{"compound": "HfAu2", "space_group": "I4/mmm", "system": "(001) surface", "method": "DFT-r2SCAN", "γ_surf [J m-2]": 1.68}
{"compound": "chalcopyrite CuBSe2", "space_group": "I-42d", "method": "ensemble Monte Carlo (on r²SCAN's valleys corrected by HSE06)", "drop in electron drift velocity from its peak to its value at twice the peak field [%]": 14, "electron vd,max [10⁷ cm/s]": 1.22, "applied field needed to bring electrons to 90% of their highest drift velocity [kV/cm]": 23, "μe along the field (Monte Carlo) [cm² V⁻¹ s⁻¹]": 840, "electron ⟨E⟩ at 100 kV/cm [eV]": 0.327, "transient electron drift velocity averaged over the initial 50 nm at 100 kV/cm [10⁷ cm/s]": 1.69}
{"compound": "bcc vanadium", "method": "Meep, on r²SCAN", "extinction ratio of the wire-grid polariser at a wavelength of 248 nm [dB]": 27.8, "pass-axis transmittance of the wire grid at 248 nm [%]": 68}
{"compound": "Sm2Ga2Te", "space_group": "R-3m", "method": "DFT-HSE06", "remark": "4f levels left out", "calculated energy gap [eV]": 0.00}
{"compound": "high-temperature Na2Ti3Cl8", "method": "r²SCAN+U", "bulk modulus B [GPa]": 25}
{"compound": "SrCuSeF", "space_group": "P4/nmm", "method": "Boltzmann equation in r²SCAN", "mean fractional phonon linewidth at T = 300 K from r²SCAN Boltzmann transport calculations [%]": 21.86}
{"compound": "BaZnAsF", "space_group": "P4/nmm", "system": "temperature: 300", "method": "Boltzmann equation in PET-MAD, on a structure that the potential relaxed and DFT didn't", "relative coherence contribution to the lattice thermal conductivity at 300 K (BTE, machine-learned potential) [%]": 2.89, "4ph share of the total scattering rate of heat-carrying phonons at 300 K (phonon BTE with an ML potential) [%]": 7.6, "Λ50 at 300 K (phonon BTE, MLIP) [nm]": 20.3, "lattice contribution to the a-axis thermal conductivity at 300 K (MLFF + BTE) [W m-1 K-1]": 4.76, "bb component of the lattice thermal conductivity tensor at 300 K (BTE with MLIP force constants) [W m-1 K-1]": 4.76, "c-axis lattice thermal conductivity at 300 K from the Boltzmann transport equation with a machine-learned potential [W m-1 K-1]": 2.58}
{"compound": "Cd2SnSiAs4", "space_group": "I-4", "method": "Boltzmann equation in r²SCAN", "wave-like tunneling fraction of the lattice thermal conductivity at 300 K from the Boltzmann transport equation with r2SCAN [%]": 1.19, "max-to-min anisotropy ratio of the phonon thermal conductivity at 300 K from r²SCAN BTE calculations": 1.11, "minimum principal component of κph(300 K) from the BTE at the r²SCAN level [W m-1 K-1]": 5.67, "mean fractional phonon linewidth at T = 300 K from r²SCAN Boltzmann transport calculations [%]": 1.21, "avg. lattice thermal conductivity (LTC) at 300 K with the r2SCAN meta-GGA [W m-1 K-1]": 6.09}
{"compound": "KInTe2", "space_group": "I4/mcm", "method": "phonons at Γ and the response to a field (r²SCAN+rVV10)", "static permittivity entered in the AMSET transport calculation": 10.5, "effective polar phonon frequency in energy units [meV]": 19}
{"compound": "Sc3WO7", "space_group": "C222_1", "method": "r²SCAN+U", "calculated minimum direct energy gap [eV]": 1.82}
{"compound": "CuAlTeSe", "space_group": "Cc", "method": "DFT-r2SCAN", "density [g/cc]": 5.07, "ΔE vs. competing phases [meV/atom]": 16, "E_coh [eV per atom]": 3.65}
{"compound": "Li2PdO2", "space_group": "Immm", "method": "DFT-r2SCAN", "max. principal κL (300 K, BTE, r2SCAN) [W m-1 K-1]": 37.38}
{"compound": "SrHo2PdO5", "space_group": "P4/mbm", "method": "DFT-r2SCAN", "formation energy [eV per atom]": -2.97}
{"compound": "monoclinic gallium(III) selenide", "method": "PBEsol, with the gap widened to HSE06's", "ε∞ (scissor-corrected to the HSE06 gap)": 6.8, "static relative permittivity εr with the bandgap opened to match HSE06": 10.6}
{"compound": "CaGa2SnAs4", "space_group": "I-42m", "method": "r²SCAN+rVV10", "mean sound velocity (Debye average) [km/s]": 1.92, "longitudinal sound velocity along the fastest direction [km/s]": 4.16, "speed of the slowest acoustic mode in its slowest direction [km/s]": 1.55, "polycrystalline acoustic impedance [MRayl]": 18.5, "Cahill's glass limit of the phonon thermal conductivity at 300 K [W m-1 K-1]": 0.44}
{"compound": "PbAl2S4", "space_group": "I422", "method": "DFT-HSE06", "calculated minimum direct energy gap [eV]": 3.22}
{"compound": "Fe3GaSi2", "space_group": "P-3m1", "system": "j: 1.5, double counting: fixed, bands: r2scan, kelvin: 600, wavelength: 5000", "method": "r²SCAN+DMFT at 600 K with J = 1.5 eV and a fixed double counting, paramagnetic, from the conductivity under 0.5 eV", "DMFT plasma energy from the partial conductivity sum rule with a cutoff of 0.5 eV [eV]": 4.15}
{"compound": "LiCuO", "space_group": "I4/mmm", "experimental value": "volume 11.50 Å³/atom (diffraction)", "method": "DFT-r2SCAN", "cell volume per atom [A^3/atom]": 11.2}
{"compound": "orthorhombic SrNbO3", "method": "r²SCAN, from the optical spectrum", "plasma frequency ωp of the free electrons [eV]": 4.66}
{"compound": "Zr2CoAl8", "space_group": "P4/mmm", "method": "DFT-r2SCAN", "shear modulus G [GPa]": 82, "Young's modulus E [GPa]": 200}
{"compound": "ThBC", "space_group": "P4122", "method": "DFT-r2SCAN", "bulk modulus B [GPa]": 134}
{"compound": "NaBa4Cd3", "space_group": "P4/mmm", "method": "DFT-r2SCAN", "electrical resistivity of a square nanowire 8 nm wide at 300 K (r2SCAN) [μΩ·cm]": 69.6}
{"compound": "Zr3Ge2", "space_group": "P4/mbm", "system": "(211) surface", "method": "DFT-r2SCAN", "γ_surf [J m-2]": 1.79}
{"compound": "Li2MgSiS4", "space_group": "Pmn2_1", "method": "r²SCAN+rVV10", "magnetic moment [μB/atom]": 0.00}